Calculations on hexagonal MgMn₆SnGe₅ in P6̄m2, #187 with r²SCAN yield a volume per atom of 15 Å3/atom.
Calculations on AgTeSe2 in I4/mmm with r2SCAN+D4 yield a volume per atom of 23 Å3/atom.
With PET-OMAD-S (machine-learned potential), we obtain for Ti2TaMoC4 in Cm a volume per atom of 10 Å3/atom.
Calculations on monoclinic InGaPSb in Cm, #8 with PET-MAD-S 1.6 (machine-learned potential) yield a volume per atom of 27 Å3/atom.
With SevenNet-l3i5 (machine-learned potential), we obtain for monoclinic Cd₃HgTe₃S in Cm, #8 a volume per atom of 34 Å3/atom.
With MACE-MPA-0 (machine-learned potential), we obtain for MgCdSe2 in I-42d a volume per atom of 29 Å3/atom.
With MACE-MPA-0 (machine-learned potential), we obtain for monoclinic Ba₂Sc₄HfZrO₁₂ in Pm, #6 a volume per atom of 13 Å3/atom.
Calculations on rhombohedral CoNiSi₄ in R3̄m, #166 with LDA yield a volume per atom of 12 Å3/atom.
With PBE+D3(BJ), we obtain for triclinic Sn₃Se₂S₄ in P1̄, #2 a volume per atom of 24 Å3/atom.
With PET-MAD-S 1.6 (machine-learned potential), we obtain for K2NiF6 in Fm-3m a volume per atom of 15 Å3/atom.
Calculations on PdNiSi2 in Pmn21 with PBE yield a volume per atom of 14 Å3/atom.
Measurements on Cr3S4 (C2/m) find a volume of 15.71 Å³/atom (diffraction). With PW91, we obtain for brezinaite (Cr3S4) in C2/m a volume per atom of 17 Å3/atom.
With PET-MAD-S 1.6 (machine-learned potential), we obtain for Ga3As2Sb in I-4m2 a volume per atom of 25 Å3/atom.
Calculations on cubic CaMg₃F₈ in Pm3̄m, #221 with revPBE yield a volume per atom of 12 Å3/atom.
Calculations on monoclinic In₄AlGaSe₃S₃ in Cm, #8 with PET-OMat-S+D3(BJ) (machine-learned potential) yield a volume per atom of 24 Å3/atom.
With PET-OMat-S (machine-learned potential), we obtain for Ag2As2S3Te2Se in Cm a volume per atom of 28 Å3/atom.